Computed values

WC gives PdZnSrGe2 [I-4m2, no. 119] (at the lattice parameters of SrMgPdGe2) a calculated electronic band gap of 0.0 eV.
RS-DDH gives AgGaSTe [Cc] a calculated electronic band gap of 1.4 eV.
r²SCAN+D3(BJ) gives Ir4P4Te3S [R3, no. 146] ((0001) biaxial strain, ε∥ = +3%, ε⊥ = 0) a calculated electronic band gap of 1.1 eV.
DFT-HSE06 predicts that CsKCl2 [R-3m] has a calculated electronic band gap of 4.4 eV.
DFT-HSE06 predicts that AlSc2Y2N5 [R3m, no. 160] (uniaxially strained by -2% along [1-100]) has a calculated electronic band gap of 1.1 eV.
DD-PBE0+SOC predicts that La3O4I [P4/mmm, no. 123] has a calculated electronic band gap of 4.6 eV.
DFT-HSE06 gives AlZnSr2 [R3m, no. 160] a calculated electronic band gap of 0.0 eV.
DFT-r2SCAN gives RhYTe [F-43m, no. 216] ((111) in-plane biaxial strain of -0.8%) a calculated electronic band gap of 0.6 eV.
DFT-r2SCAN predicts that CrSr2O2Cl2 [I4/mmm, no. 139] (at the lattice parameters of Sr2CoO2Cl2) has a calculated electronic band gap of 1.4 eV.
OFR2 predicts that Heusler Co2MnGe (uniaxially strained by +1.6% along [111], zero transverse strain) has a calculated electronic band gap of 0.0 eV. In the lab, unstrained Co2MnGe (L21 Heusler, Fm-3m) shows a band gap of 0 eV (metallic, no gap).
MS1 predicts that Cd2BaCs2O4 [C2/m, no. 12] has a calculated electronic band gap of 1.9 eV.
HSE03 predicts that GaFe3Si2 [P6/mmm, no. 191] ((0001) in-plane biaxial strain of +1.6%) has a calculated electronic band gap of 0.0 eV.